| Compound | Space group | System | Method | Remark | Result | experiment |
|---|---|---|---|---|---|---|
| cubic Sc<sub>2</sub>OsTl | #225 | - | r2SCAN+rVV10 | - | crystallographic density D<sub>x</sub> 10.64 g cm⁻³; formation energy ΔE<sub>cp</sub> relative to the most competing phases 86 meV/atom; cohesive energy (E<sub>coh</sub>) 5.16 eV per atom; electronic density of states at the Fermi level N(E<sub>F</sub>) 0.51 per eV per atom | - |
| tetragonal dinickel boride (Ni<sub>2</sub>B) | #140 | - | PBE | - | crystallographic density D<sub>x</sub> 8.07 g cm⁻³; formation energy ΔE<sub>cp</sub> relative to the most competing phases -11 meV/atom; cohesive energy (E<sub>coh</sub>) 5.55 eV per atom; electronic density of states at the Fermi level N(E<sub>F</sub>) 0.63 per eV per atom | density 8.03 g/cm³ (X-ray) |
| monoclinic ordered GeTe<sub>0.5</sub>S<sub>1.5</sub> | #5 | - | r2SCAN+rVV10 | - | volume per atom 26.5 Å³ per atom | - |
| (111)-oriented silicon strained by +1% and fully capped with CH<sub>3</sub> and CN groups in a 2:1 ratio | - | - | VASP (HSE06) | - | IP 5.99 eV | - |
| tetragonal CsBaRh<sub>4</sub>Ge<sub>4</sub> | #129 | (001) surface, a different cut | r2SCAN | - | surface energy γ 0.52 J m⁻² | - |
| tetragonal ThRh<sub>2</sub>Si<sub>2</sub> | #139 | - | r2SCAN | - | net magnetization 0.00 μ_B/atom | - |
| cubic Hf<sub>3</sub>Ta | #225 | - | r2SCAN | - | volume per atom 21.1 Å³ per atom | - |
| Cl–Si(O)(O)–O–Si–Cl dimer under −0.5% strain | - | - | PBE | - | energy cost of strain and steric crowding 0.87 eV per dimer; ionization energy E<sub>I</sub> 5.56 eV | - |
| tetragonal Cs<sub>2</sub>CaF<sub>4</sub> | #139 | - | HSE06 | - | calculated band gap 8.19 eV | - |
| rhombohedral K<sub>2</sub>BaO<sub>2</sub> | #166 | - | r2SCAN+rVV10 | - | net magnetization 0.00 μ_B/atom | - |
| tetragonal ordered K<sub>0.5</sub>Na<sub>0.5</sub>CoO<sub>2</sub> | #82 | - | r2SCAN+U | - | saturation magnetization 0.00 T | - |
| monoclinic sodium zirconium oxide (Na<sub>2</sub>ZrO<sub>3</sub>) | #12 | - | r2SCAN | - | hole self-trapping energy 0.87 eV; ε<sub>STH</sub> − ε<sub>VBM</sub> 2.49 eV | - |
| tetragonal Pd<sub>2</sub>B<sub>2</sub>O | #139 | (001) surface | PBE | - | work function Φ 7.14 eV | - |
| B2 LaMg | Pm-3m | - | PBE | - | volume per atom 31.2 Å³ per atom | volume 31.29 Å³/atom (diffraction) |
| triclinic sodium orthogermanate (Na<sub>4</sub>GeO<sub>4</sub>) | #2 | - | r2SCAN | - | volume per atom 13.4 Å³ per atom | - |
| rhombohedral Sc<sub>2</sub>ZrNi<sub>2</sub> | #148 | H interstitial | r2SCAN | - | H binding energy (one added atom) 1.05 eV; volume occupied by a single inserted H atom 0.2 Å³; M<sub>tot</sub>(host cell + one H atom) − M<sub>tot</sub>(host cell) 0.00 μB | - |
| rhombohedral calcium monouranate (CaUO<sub>4</sub>) | #166 | treated as non-magnetic | r2SCAN | - | crystallographic density D<sub>x</sub> 7.44 g cm⁻³; cohesive energy (E<sub>coh</sub>) 6.63 eV per atom | CaUO4 (R-3m): density 7.45 g/cm³ |
| monoclinic Li<sub>3</sub>AlSe<sub>3</sub> | #6 | As-for-Se substitution | the study of a defect (r2SCAN, against HSE06's band edges) | - | E<sub>f</sub>(defect) at E<sub>F</sub> = (E<sub>V</sub> + E<sub>C</sub>)/2 for the most favorable chemical potentials 0.17 eV | - |
| 25 µm thick 2H-AlGa<sub>3</sub>N<sub>4</sub> layer with a doping concentration of 2 × 10¹⁵ cm⁻³ | - | - | PBEsol | - | mixing enthalpy ΔH<sub>mix</sub> relative to the binaries 4.1 meV/atom | - |
| rhombohedral MnFeCo<sub>4</sub>Ge<sub>2</sub> | #166 | - | r2SCAN | - | volume per atom 11.5 Å³ per atom | - |
| rhombohedral Ba<sub>2</sub>CaPd<sub>2</sub> | #148 | (0001) surface | r2SCAN | - | surface energy γ 0.50 J m⁻² | - |
| orthorhombic LuThAsTe<sub>2</sub> | #63 | - | r2SCAN | - | net magnetization 0.00 μ_B/atom | - |
| KGeI3 | R3c | - | r2SCAN+rVV10 | - | volume per atom 40.7 Å³ per atom | - |
| tetragonal GdRuSi | #129 | (001) surface | RPBE | on (001), nearest to Si | RPBE activation energy for N<sub>2</sub> dissociation from the gas phase 0.59 eV; DFT-RPBE N<sub>2</sub> dissociation barrier relative to the adsorbed molecule 0.85 eV; DFT-RPBE transition state energy for dissociative chemisorption of N<sub>2</sub> 0.59 eV; RPBE energy of N<sub>2</sub> fragments coadsorbed on neighboring sites -0.76 eV | - |